First-principles data

Task: estimate the r²SCAN result for orthorhombic TiSn3O8 (space group Immm).
Answer: cell volume per atom 11.7 Å³ per atom

Q: What does SevenNet-l3i5 (machine-learned potential) give for orthorhombic MgAgZn2Se4 (space group Ama2)?
A: The cell volume per atom is 25.3 Å³ per atom.

Q: What does GGA-PBEsol give for Sr4Ni3PdIn4 (space group Pm)?
A: The cell volume per atom is 22.9 Å³ per atom.

Q: What does MACE-MPA-0 (machine-learned potential) give for orthorhombic Ca3Hg (space group Cmcm)?
A: The cell volume per atom is 34.9 Å³ per atom.

Task: estimate the r²SCAN result for Nb5W (space group Cmmm).
Answer: cell volume per atom 17.6 Å³ per atom

Q: What does PET-OMAD-S (machine-learned potential) give for rhombohedral NaZnSeH (space group R-3m)?
A: The cell volume per atom is 18.1 Å³ per atom.

Q: What does LDA give for B2 CoGa (space group Pm-3m) (+2.4% uniaxial strain along [001])?
A: The cell volume per atom is 11.2 Å³ per atom.
Measurements on unstrained CoGa (Pm-3m) find a volume of 11.98 Å³/atom (diffraction).

Task: estimate the r²SCAN result for Sc3Sn (space group Pm-3m).
Answer: cell volume per atom 23.0 Å³ per atom

Task: estimate the rVV10 result for triclinic C16H10O4S10 (space group P-1) (1 GPa).
Answer: cell volume per atom 12.5 Å³ per atom
In the lab, C16H10O4S10 (P-1) at ambient pressure shows a volume of 13.41 Å³/atom (110 K, diffraction).

Q: What does r²SCAN give for In2Sb4O8BrCl (space group I4/mmm)?
A: The cell volume per atom is 15.5 Å³ per atom.

Task: estimate the HSE result for orthorhombic Hf4Ti2SiGe3 (space group Amm2).
Answer: cell volume per atom 17.7 Å³ per atom

Task: estimate the GGA-PBEsol result for monoclinic KGdSeS (space group P2/m).
Answer: cell volume per atom 27.2 Å³ per atom